Formula	Symmetry	Case	expt.	Method	Result
Cd4HgTe5	Imm2	-	-	GGA-PBE	atomic volume 36 Å3/atom
MnS	P63/mmc	on the lattice of MnSe	unstrained MnS (alabandite, Fm-3m): bulk modulus = 72 GPa (powder, isothermal, static compression)	PET-OMat-S (machine-learned potential)	bulk modulus B 24 GPa
GaN	-	+2.4% uniaxial strain along [1-100], other dimensions held	unstrained GaN (P63mc): band gap = 3.42 eV (direct)	GW (G0W0@PBEsol)	computed E_g 2.8 eV
TaVSe5	Pmm2	-	-	PET-MAD-S 1.6 (machine-learned potential)	bulk modulus B 14 GPa
L12 LaPb3	Pm-3m	-	-	PET-OMat-S (machine-learned potential)	longitudinal sound velocity v_l (polycrystalline) 2.581 km s⁻¹; S-wave velocity of the polycrystalline material 1.320 km s⁻¹; Debye temperature from elastic constants 140.2 K
antifluorite Mg2Ge	Fm-3m	-	smallest direct gap = 1.64 eV	PBE0	computed direct gap E_g,dir 2.430 eV
SiO2	Cmce	+1% uniaxial strain along [010]	unstrained SiO2 (P42/mnm): optical gap = 8.75 eV (single crystal, 290 K, optical absorption threshold)	GGA-PBEsol	computed direct gap E_g,dir 5.472 eV
WTaSe2Te2	P-6m2	-0.8% uniaxial strain along [1-100]	-	rev-vdW-DF2	cell length a 3.473 Å; unit-cell edge length c 13.52 Å; theoretical density 9.101 g/cm³; ⟨d_NN⟩ 2.670 Å; shortest Se–X distance (X in the first shell) 2.607 Å; longest Se bond length in the first coordination shell 2.614 Å